Crystal & Symmetry & System & Functional & Remark & Result & observed \\
\hline
diamond cubic Si & Fd-3m & - & PBE0 & - & unit-cell edge length a 5.439 Å & a = 5.42 Å (298 K) \\
Cu$_{2}$RbS$_{4}$V & Ama2 & r2SCAN-optimized structure & G₀W₀@r2SCAN & - & calculated E$_{gap}$ 2.1 eV & band gap 1.45 eV (optical measurement) \\
monoclinic EuO$_{4}$P & - & - & rev-vdW-DF2 & - & unit-cell edge length a 6.400 Å; cell length b 6.937 Å; unit cell dimension c 8.090 Å; lattice angle β 126.33 degrees & b = 6.862 Å (diffraction, on the paper's own axes) \\
CaO$_{5}$SiTi & C2/c & - & rVV10 & - & calculated E$_{gap}$ 2.9 eV & - \\
rhombohedral AlNdO$_{3}$ & - & - & HSE06+D3 & - & electronic contribution to the dielectric constant 4.08 & - \\
AlSc$_{2}$ & P6$_{3}$/mmc & - & r2SCANh & - & site-resolved spin magnetic moment of Sc 0.33 μ_B & - \\
vacancy-ordered double perovskite Cs2SnBr6 & Fm-3m & - & PBE0 & - & formation energy from the elements -1.4 eV/atom & - \\
O$_{13}$V$_{6}$ & C2/m & - & r2SCAN+D3 & - & elastic tensor component C$_{33}$ 286 GPa; elastic tensor component C$_{44}$ 63.9 GPa; elastic tensor component C$_{66}$ 54.9 GPa & - \\
beta-Ga$_{2}$O$_{3}$ & - & r2SCAN-optimized structure & B3LYP & - & calculated E$_{gap}$ 4.5 eV & band gap 4.9 eV (bulk) \\
Ag$_{2}$KS$_{3}$Sb & P$\bar{1}$ & - & r2SCAN+D3 & - & calculated min. direct gap 1.98 eV & - \\
Al$_{2}$BeO$_{4}$ & Pnma & - & r2SCAN+D3 & - & shear modulus of a randomly oriented polycrystal 167 GPa; E$_{iso}$ 407 GPa; polycrystalline Poisson's ratio ν 0.218; elastic tensor component C$_{11}$ 454 GPa; elastic tensor component C$_{12}$ 128 GPa; elastic tensor component C$_{13}$ 112 GPa & shear modulus 160 GPa (chrysoberyl, single crystal, 298 K, isotropic average), Young's modulus 446 GPa, Poisson's ratio 0.3 \\
CrB-type NiPr & - & - & r2SCAN+rVV10 & - & unit-cell edge length a 3.831 Å; cell length b 10.598 Å; unit cell dimension c 4.305 Å & a = 3.831, b = 10.543, c = 4.369 Å (diffraction, on the paper's own axes) \\
wurtz-stannite Cu$_{2}$MgS$_{4}$Si & - & r2SCAN-optimized structure & DD-r2SCANH with spin-orbit coupling & - & calculated min. direct gap 3.43 eV & band gap 3.2 eV (orthorhombic) \\
Cs$_{2}$Hg$_{6}$S$_{7}$ & P4$_{2}$nm & - & r2SCAN-L & - & volume per atom 28 Å3/atom & volume 27.62 Å³/atom (215 K, diffraction) \\
Tl & P6$_{3}$/mmc & - & revPBE & - & volume per atom 33 Å3/atom & volume 28.57 Å³/atom (297 K, diffraction) \\
C$_{2}$Cr$_{3}$ & Pnma & - & r2SCAN+D3 & - & bulk modulus B$_{0}$ 245 GPa & bulk modulus 292 GPa (powder, synchrotron XRD in a diamond anvil cell to 44.5 GPa) \\
CrB-type ScSi & Cmcm & - & vdW-DF-cx & - & formation energy from the elements -0.9 eV/atom & - \\
vacancy-ordered double perovskite Cs2TeBr6 & Fm-3m & - & r2SCANh & - & volume per atom 38 Å3/atom & volume 35.71 Å³/atom (diffraction) \\
YVO4 & I41/amd & - & r2SCANh & - & electronic contribution to the dielectric constant 3.80 & - \\
rock-salt LaP & Fm$\bar{3}$m & r2SCAN-optimized structure & r2SCAN with independent particles and HSE06's gap, where absorption reaches 1 per μm & by direct transitions alone, 0.38 eV above the indirect gap & calculated E$_{g}$^opt 0.53 eV & - \\
AlCTi$_{2}$ MAX phase & - & - & r2SCAN-L & - & volume per atom 14 Å3/atom & - \\
NbPt$_{3}$ & P2$_{1}$/m & - & r2SCAN+rVV10 & - & formation energy from the elements -0.7 eV/atom & - \\
AuEuSb & P6$_{3}$/mmc & - & PBE & - & site-resolved spin magnetic moment of Eu 6.86 μ_B & - \\
LaPO4 & P21/c & - & BEEF-vdW, Reuss's bound, as under hydrostatic pressure & - & bulk modulus B$_{0}$ 96 GPa & bulk modulus 117 GPa (polycrystal) \\